Calculated properties

| compound | symmetry | case | functional | result | experiment |
|---|---|---|---|---|---|
| Li8Sr8Mg2Ga8Al13SiN31 | P1, #1 | - | DFT-HSE06 | calculated minimum direct energy gap 3.30 eV; calculated E_g^SOC 3.28 eV | - |
| copper(I) orthovanadate (Cu3VO4) | I-42m, #121 | compare: mixture | RPBE | RPBE band gap 0.13 eV | optical gap 1.17 eV (roughly, at an unstated temperature, by diffuse reflectance, on a powder) |
| lanthanum dysprosium oxide (LaDyO3) | Pnma, #62 | - | r2SCAN+rVV10 | mass density 7.67 g/cm³; energy relative to competing phases 13 meV per atom | - |
| pyrochlore Tl2Mn2O7(331) surface | - | - | DFT-r2SCAN | surface energy 1.26 J m-2 | - |